First-principles data

Crystal & Space group & Case & experiment & Functional & Remark & Result \\
\hline
SnTi$_{3}$ & Pm$\bar{3}$m & under uniaxial strain of +1.5% in the [001] direction & - & SCAN & - & DOS near E$_{F}$ (about ±0.2 eV) 1.211 states/eV per atom; average v$_{F}$ 1.932 10⁵ m/s \\
B2 CoGa & Pm-3m & - & - & GGA-PBEsol & - & DOS near E$_{F}$ (about ±0.2 eV) 0.706 states/eV per atom; average v$_{F}$ 2.657 10⁵ m/s \\
PbRuO2S & P4/mmm & - & - & GGA-PBE & - & DOS near E$_{F}$ (about ±0.2 eV) 0.707 states/eV per atom; near-E$_{F}$ spin polarization 9.66 % \\
AlGaLaSb$_{3}$ & P3m1 & lattice parameters set to InGaAlSb$_{3}$ values & - & GGA-PBEsol & doubtful & DOS near E$_{F}$ (about ±0.2 eV) 0.034 states/eV per atom \\
PbTaSe$_{2}$ & P$\bar{6}$m2 & under uniaxial strain of -3% in the [11$\bar{2}$0] direction & - & GGA-PBEsol & - & DOS near E$_{F}$ (about ±0.2 eV) 0.406 states/eV per atom; average v$_{F}$ 5.086 10⁵ m/s; uniaxial stress σ (positive in tension) -4.097 GPa \\
B82 InNi$_{2}$ & - & - & - & GGA-PBE & doubtful: the average over energy may be far from the value at the Fermi level itself, and can even change the other way & DOS near E$_{F}$ (about ±0.2 eV) 0.615 states/eV per atom \\
AgAu$_{2}$Sb & P$\bar{6}$m2 & - & - & r²SCAN & - & DOS near E$_{F}$ (about ±0.2 eV) 0.310 states/eV per atom; average v$_{F}$ 11.38 10⁵ m/s \\
ZnCo$_{6}$GeC$_{2}$ & P4/mmm & +1.6% equibiaxial strain in (001), other strain components zero & - & GGA-PBEsol & - & DOS near E$_{F}$ (about ±0.2 eV) 0.633 states/eV per atom \\
Al$_{4}$Ni$_{3}$Pt & P4/mmm & - & - & GGA-PBEsol & - & DOS near E$_{F}$ (about ±0.2 eV) 0.409 states/eV per atom \\
Ta2NbW2C5 & R-3m & -1.5% biaxial strain in the (0001) plane & - & GGA-PBEsol & doubtful & DOS near E$_{F}$ (about ±0.2 eV) 0.332 states/eV per atom \\
TiN & - & under biaxial strain of +1.5% in the (001) plane & - & AM05 & - & DOS near E$_{F}$ (about ±0.2 eV) 0.415 states/eV per atom; average v$_{F}$ 7.171 10⁵ m/s; energy relative to the unstrained structure 8.844 meV/atom; average in-plane stress (tensile positive) 9.966 GPa \\
Al$_{5}$RuW$_{2}$ & P4/mmm & +2.25% shear deformation between [100] and [001] & - & GGA-PBEsol & - & DOS near E$_{F}$ (about ±0.2 eV) 0.560 states/eV per atom; shear stress 2.240 GPa \\
Sn$_{2}$Au$_{3}$Co$_{3}$ & R3m & at p = 6 GPa & - & optB88-vdW & - & DOS near E$_{F}$ (about ±0.2 eV) 0.933 states/eV per atom; near-E$_{F}$ spin polarization -49.53 %; largest atomic spin magnetic moment 1.426 μ_B \\
Ni4MgGe & P-6m2 & - & - & GGA-PBE & - & DOS near E$_{F}$ (about ±0.2 eV) 0.625 states/eV per atom \\
ZnCdCaSb$_{2}$ & P3m1 & - & - & DFT-LDA & doubtful & DOS near E$_{F}$ (about ±0.2 eV) 0.038 states/eV per atom \\
WNbS$_{4}$ & - & atomically thin sheet & - & rSCAN & - & DOS near E$_{F}$ (about ±0.2 eV) 0.409 states/eV per atom \\
AuN2 & Fmmm & in the AuO2 lattice & - & DFT-LDA & doubtful: it relaxed to a cell whose proportions differ from the given one's by over 8% & DOS near E$_{F}$ (about ±0.2 eV) 0.723 states/eV per atom; average v$_{F}$ 3.550 10⁵ m/s \\
ZrHfN$_{2}$ & P4/mmm & lattice parameters set to HfZrC$_{2}$ values & - & LDA (VWN) & - & DOS near E$_{F}$ (about ±0.2 eV) 0.345 states/eV per atom; average v$_{F}$ 9.186 10⁵ m/s \\
Nb$_{2}$CAs MAX phase & P6$_{3}$/mmc & under biaxial strain of +1.2% in the (0001) plane & - & WC & - & DOS near E$_{F}$ (about ±0.2 eV) 0.332 states/eV per atom \\
Ni$_{3}$Co$_{3}$FeMn & P4mm & under uniaxial strain of +1% in the [110] direction & - & GGA-PBEsol & - & DOS near E$_{F}$ (about ±0.2 eV) 1.192 states/eV per atom; near-E$_{F}$ spin polarization -3.43 %; largest atomic spin magnetic moment 2.645 μ_B; energy relative to the unstrained structure 0.820 meV/atom; uniaxial stress σ (positive in tension) 2.764 GPa \\
AlZrHf$_{2}$ & Pmm2 & under biaxial strain of -1.6% in the (010) plane & - & GGA-PBE & - & DOS near E$_{F}$ (about ±0.2 eV) 0.859 states/eV per atom; average v$_{F}$ 2.639 10⁵ m/s; energy relative to the unstrained structure 5.898 meV/atom; average in-plane stress (tensile positive) -2.896 GPa \\
NiPt & R$\bar{3}$m & lattice parameters set to PtCu values & unstrained Ni0.5Pt0.5 (alloy, Fm-3m): ordered moment = 0.28 μB (for Ni, magnetic diffuse neutron scattering) & SCAN & - & DOS near E$_{F}$ (about ±0.2 eV) 0.371 states/eV per atom; average v$_{F}$ 7.805 10⁵ m/s; near-E$_{F}$ spin polarization -7.26 %; largest atomic spin magnetic moment 1.086 μ_B \\
RuZrGe$_{2}$Si$_{2}$ & C2 & - & - & r2SCAN+rVV10 & doubtful & DOS near E$_{F}$ (about ±0.2 eV) 0.203 states/eV per atom \\
Ga$_{3}$SbN$_{4}$ & P$\bar{4}$3m & - & - & GGA-PBEsol & - & DOS near E$_{F}$ (about ±0.2 eV) 0.275 states/eV per atom \\